Simulation summary

When GeSi10C5 [P3m1] is calculated with DFT-r2SCAN, the volume is 15 Å³/atom.
When CaGe$_{3}$Te$_{4}$ [Pm] is calculated with r2SCAN-L, the median energy of optical transitions is 2.260 eV.
When ordered Sr$_{0.5}$Ca$_{0.5}$Ni$_{4}$Sn$_{2}$ [I422] (biaxial ε$_{∥}$ = +2.4%, (110) plane) is calculated with DFT-r2SCAN, the cell parameter a is 7.730 Å, the lattice constant c is 7.937 Å, the D$_{calc}$ is 7.518 g/cm³, the average nearest-neighbour interatomic distance is 2.588 Å, the shortest bond length from Ca to its first coordination sphere is 2.984 Å and the largest Ca–ligand distance in the first coordination shell is 3.135 Å.
We ran DFT-PBEsol on orthorhombic LaTiO$_{3}$ and found that its volume is 12 Å³/atom. Experiment gives it a volume of 12.52 Å³/atom (diffraction).